Computed values

r2SCAN run on vanadium ruthenium boride VRu2B in No. 11 finished: E_f = -0.41 eV per atom
r2SCAN run on Be2BO2(BO3) in No. 46 finished: magnetization M = 0.00 μ_B/atom
r2SCAN run on manganese oxide MnO in No. 15 finished: B_0 = 131 GPa; vs experiment: MnO (rocksalt, Fm-3m): bulk modulus 154 GPa
r2SCAN run on LaAl2 in I41/amd finished: G = 37 GPa, Young modulus = 94 GPa
r2SCAN+U run on CaMnO(SeO3) in P212121 finished: E_f = -2.00 eV per atom
r2SCAN run on V-Ru-Ir compound VRu2Ir in No. 63 finished: magnetization M = 0.10 μ_B/atom
r2SCAN run on titanium tungsten nitride Ti3WN6 in No. 43 finished: E_f = -1.15 eV per atom
r2SCAN run on Ti-Co compound TiCo8 in No. 139 finished: magnetization M = 1.38 μ_B/atom
r2SCAN run on zinc palladium scandium fluoride ZnPdScF7 in No. 20 finished: E_f = -2.87 eV per atom
r2SCAN+rVV10 run on Ge2Te in No. 156 finished: E_f = -0.01 eV per atom
r2SCAN run on Ca3Y2Sb4 in C2221 finished: cell volume per atom = 30.1 Å^3/atom
r2SCAN run on calcium beryllium phosphide CaBe5P4 in No. 14 finished: B_0 = 87 GPa
r2SCAN run on B2O3 in No. 169 finished: magnetization M = 0.00 μ_B/atom
r2SCAN run on MnZrGeN3 in No. 186 finished: site magnetic moment (max.) = 3.56 μB, magnetic polarization J = 0.00 T, magnitude of the spin polarisation P at the Fermi energy = 0.00 %, energy advantage of parallel spin alignment over the best alternative arrangement = -67 meV per magnetic atom
PBEsol run on Ti-Mo-Sn compound Ti5MoSn2 in No. 115 finished: theoretical density = 6.98 g/cc, E_compound − E_competing phases = 54 meV atom⁻¹, D(E_F) = 1.75 per eV per atom
r2SCAN run on Cu5Si2S in R-3m finished: E_f = -0.07 eV per atom
r2SCAN run on Mg-Mn-Ir compound MgMnIr in No. 129 finished: E_f = -0.35 eV per atom
r2SCAN run on bismuth oxide Bi2O3 in No. 11 finished: theoretical density = 9.33 g/cc, cohesive energy = 3.85 eV per atom; vs experiment: Bi2O3 (P21/c): cohesive energy 1735.6 kJ/mol (298 K, enthalpy of atomisation at 298.15 K); Bi2O3 (bismite, P21/c): density 9 g/cm³
r2SCAN+rVV10 run on zinc hafnium nitride Zn4HfN4 in No. 15 finished: cell volume per atom = 12.9 Å^3/atom
r2SCAN+U run on manganese hafnium oxide MnHfO3 in No. 185 finished: cell volume per atom = 12.1 Å^3/atom
r2SCAN run on Nb8Si in R-3 finished: E_f = -0.10 eV per atom
r2SCAN run on scandium zirconium nitride Sc4ZrN2 in No. 12 finished: site magnetic moment (max.) = 0.35 μB, magnetic polarization J = 0.00 T, magnitude of the spin polarisation P at the Fermi energy = 0.00 %, energy advantage of parallel spin alignment over the best alternative arrangement = -5 meV per magnetic atom
r2SCAN+rVV10 run on Bi2SnTe5 in P-3m1 finished: E_f = -0.23 eV per atom
r2SCAN run on Ca2SiO4 in No. 8 finished: magnetization M = 0.00 μ_B/atom
r2SCAN run on Ca3SiSe5 in No. 166 finished: theoretical density = 3.68 g/cc, E_compound − E_competing phases = 118 meV atom⁻¹, cohesive energy = 4.22 eV per atom
r2SCAN run on CoNi5Si3 in P21/m finished: cell volume per atom = 10.6 Å^3/atom
r2SCAN+rVV10 run on cadmium beryllium telluride Cd2BeTe3 in No. 36 finished: magnetization M = 0.00 μ_B/atom
r2SCAN run on cobalt molybdenum nitride Co3Mo8N12 in No. 162 finished: theoretical density = 8.07 g/cc, E_compound − E_competing phases = 0 meV atom⁻¹, cohesive energy = 5.54 eV per atom, D(E_F) = 0.09 per eV per atom
r2SCAN run on LiHf2O3(BO3) in No. 7 finished: magnetization M = 0.00 μ_B/atom
PBEsol run on chromium aluminum carbide CrAl4C4 in No. 11 finished: site magnetic moment (max.) = 1.59 μB, magnetic polarization J = 0.00 T, magnitude of the spin polarisation P at the Fermi energy = 0.00 %, energy advantage of parallel spin alignment over the best alternative arrangement = -8 meV per magnetic atom
r2SCAN run on MgNb2O6 in P42/mnm, no spin finished: computed direct band gap = 2.66 eV; vs experiment: MgNb2O6 (Pbcn): optical gap 4.2 eV (single crystal, 15 K, optical absorption edge)
r2SCAN run on gold zirconium oxide Au4ZrO4 in No. 119 finished: magnetization M = 0.00 μ_B/atom